ordered ZnS$_{0.5}$Se$_{0.5}$ (R3m), uniaxial strain ε = +0.8% along [0001]
functional: DFT (PBEsol)
unit-cell edge length a: 3.880 Å
unit-cell parameter c: 19.22 Å
theoretical density: 4.809 g/cm^3
mean distance to the closest neighbouring atom: 2.355 Å
shortest S–X distance (X in the first shell): 2.324 Å
longest center-to-vertex distance in the S coordination polyhedron: 2.356 Å

SnGeSe2 (R-3m)
functional: DFT (PBEsol)
unit-cell edge length a: 4.060 Å
unit-cell parameter c: 20.00 Å
theoretical density: 6.095 g/cm^3
mean distance to the closest neighbouring atom: 2.842 Å

YSc$_2$N$_3$ (C2/m), uniaxial strain ε = -0.75% along [010]
functional: DFT (LDA)
unit-cell edge length a: 16.82 Å
unit cell dimension b: 3.208 Å
unit-cell parameter c: 5.610 Å
theoretical density: 5.140 g/cm^3
mean distance to the closest neighbouring atom: 2.249 Å
shortest Sc–X distance (X in the first shell): 2.229 Å

rutile TiO$_2$ (P4$_2$/mnm)
functional: DFT (PBE)
unit-cell edge length a: 4.647 Å
unit-cell parameter c: 2.968 Å
theoretical density: 4.139 g/cm^3
mean distance to the closest neighbouring atom: 1.960 Å
shortest O–X distance (X in the first shell): 1.960 Å
longest center-to-vertex distance in the O coordination polyhedron: 2.004 Å
observed: a = 4.59, c = 2.96 Å (powder, X-ray diffraction), density = 4.1 g/cm³ (rutile, powder)